{"formula": "beta-Li₂O₄S", "xc": "r2SCAN", "cell volume per atom [Å^3/atom]": 11.7, "lab value": "volume 11.70 Å³/atom (diffraction)"}
{"formula": "NaAg3Li4S4", "sg": "P-43m", "xc": "PBE", "cell volume per atom [Å^3/atom]": 18.5}